Simulation summary

| crystal | symmetry | case | experiment | functional | remark | volume [Å3/atom] |
|---|---|---|---|---|---|---|
| orthorhombic NiAu$_{2}$ | Cmmm | - | - | DFT (r2SCAN) | - | 15.3 |
| tetragonal SrNi$_{2}$GaAl | I$\bar{4}$m2 | - | - | DFT (PBEsol) | - | 17.3 |
| WC-type ruthenium monoboride | - | -0.8% axial strain in the [11$\bar{2}$0] direction | - | optB88-vdW | - | 10.2 |
| triclinic C$_{6}$H$_{11}$NO$_{5}$ | P1 | - | volume = 8.15 Å³/atom (150 K, diffraction) | rVV10 | - | 8.1 |
| tetragonal Pt$_{4}$AuNi$_{5}$ | P4/mmm | - | - | EAM (force field) | - | 12.9 |
| tetragonal ordered Ca$_{2}$Cu$_{4}$Sn$_{0.5}$Ge$_{0.5}$As$_{3}$ | I$\bar{4}$2m | - | - | DFT (PBEsol) | - | 17.5 |
| cubic tin tetrafluoride | I$\bar{4}$3m | - | SnF4 (I4/mmm): volume = 13.01 Å³/atom (diffraction) | HSE06+D3 | doubtful: two programs disagree under rev-vdW-DF2 | 14.0 |
| monoclinic Cu$_{2}$HgGeSeTe$_{3}$ | Cm | - | - | DFT (r2SCAN) | - | 27.3 |